Computed values

compound  space group  system  observed  functional  remark  result
B₂AsN  P-4m2, #115  -  -  GGA-PBEsol  -  calculated band gap 0.00 eV
beta-PbF₂  -  -  a = 5.954 Å (fluorite or antifluorite type), density 7.79 g/cm³ (fluorite, single crystal, 300 K, X-ray density)  GGA-PBEsol  -  unit-cell edge length a 5.892 angstrom; mass density 7.963 g/cm³; average distance from each atom to its closest neighbor 2.551 angstrom; shortest center-to-vertex distance in the F coordination polyhedron 2.551 angstrom; maximum distance from F to its first-shell neighbors 2.551 angstrom
YRu₂Si₂  I4/mmm, #139  -  -  LAK  -  atomic volume 16.9 Å^3/atom
NiAs-type PdTe  -  -  volume 21.17 Å³/atom (diffraction)  PET-OMAD-S (machine-learned potential)  -  atomic volume 21.1 Å^3/atom
HgH₂  P4₂/mnm, #136  -  -  PBEsol on HSE06 bands with spin–orbit coupling  doubtful  one-third of the trace of the electron mobility tensor at 300 K 84.78 cm²/(V s); μe in the basal plane at 300 K 53.21 cm²/(V s); μn (∥ c, T = 300 K) 147.9 cm²/(V s); 300 K hole mobility μp, avg. over crystal directions 13.71 cm²/(V s); hole mobility perpendicular to the c axis at 300 K 19.57 cm²/(V s); out-of-plane (c-axis) hole mobility at 300 K 2.006 cm²/(V s)
B₃N₂As  I-4m2, #119  biaxially strained by -0.8% in the (001) plane  -  GFN1-xTB (tight binding)  -  ΔE vs. the undeformed cell 1.910 meV/atom; direction-averaged in-plane stress σip (positive for tension) -4.711 GPa
hcp Mg  -  -  -  LDA  -  ρ0λ along c 8.803 10⁻¹⁶ Ω m²
YSn₃  Pm-3m, #221  constrained to the YIn₃ lattice  -  r²SCAN  -  average DOS within approximately ±0.2 eV of the Fermi level 0.504 states/eV per atom; Fermi velocity averaged over the Fermi surface 7.925 10⁵ m/s
B1 HfC  -  biaxially strained by +1% in the (001) plane  unstrained HfC (cubic (A1), Fm-3m): resistivity 37 μΩ cm  GGA-PBEsol  -  intrinsic resistivity at 300 K 14.2 μΩ-cm
hcp Ti  -  biaxially strained by -2.4% in the (0001) plane  -  GFN1-xTB (tight binding)  without LO-TO splitting  maximum zone-center phonon frequency (no LO-TO splitting) 304 cm^-1
Mo2SbP  P-6m2  on the lattice of Mo2AsP  -  r²SCAN  -  average DOS within approximately ±0.2 eV of the Fermi level 0.466 states/eV per atom; Fermi velocity averaged over the Fermi surface 5.532 10⁵ m/s; Drude ħω_p (rms average over x, y and z) 5.329 eV; ħω_p,ab 4.962 eV; ħω_p,c 5.995 eV; mean ρ0 × λ over crystal directions 10.52 10⁻¹⁶ Ω m²
AlB2-type NbB2  P6/mmm  at 4 GPa  NbB2 (P6/mmm) at ambient pressure: resistivity 12 μΩ cm (295 K, handbook value), resistivity 12 μΩ cm (293 K), electron–phonon coupling constant 0.36 (polycrystal, by McMillan's formula, McMillan formula from calorimetric Tc and Debye temperature)  r²SCAN  -  e-ph resistivity at 300 K (I ∥ ab) 9.136 μΩ-cm; phonon contribution to the c-axis resistivity at 300 K 9.004 μΩ-cm; dimensionless electron–phonon coupling λel-ph 0.766; electron MFP at 300 K 7.214 nm
WMoN  R3m  -  -  LDA  -  atomic volume 11.7 Å^3/atom
NaSnAs  P6₃mc, #186  -  band gap 0.65 eV (powder, diffuse reflectance)  HSE06@PBE  -  calculated band gap 0.70 eV
ordered K₀.₇₅Li₀.₂₅Br  Pm-3m, #221  -  -  GGA-PBEsol  -  conduction-band effective mass 0.40 m0
half-Heusler CaAuBi  -  -  -  GGA-PBEsol  -  average DOS within approximately ±0.2 eV of the Fermi level 0.125 states/eV per atom; G_VRH 28.51 GPa; isotropic Young's modulus in the Voigt–Reuss–Hill (VRH) scheme 73.73 GPa; stiffness matrix element C11 92.68 GPa; stiffness matrix element C12 42.74 GPa; stiffness matrix element C44 31.15 GPa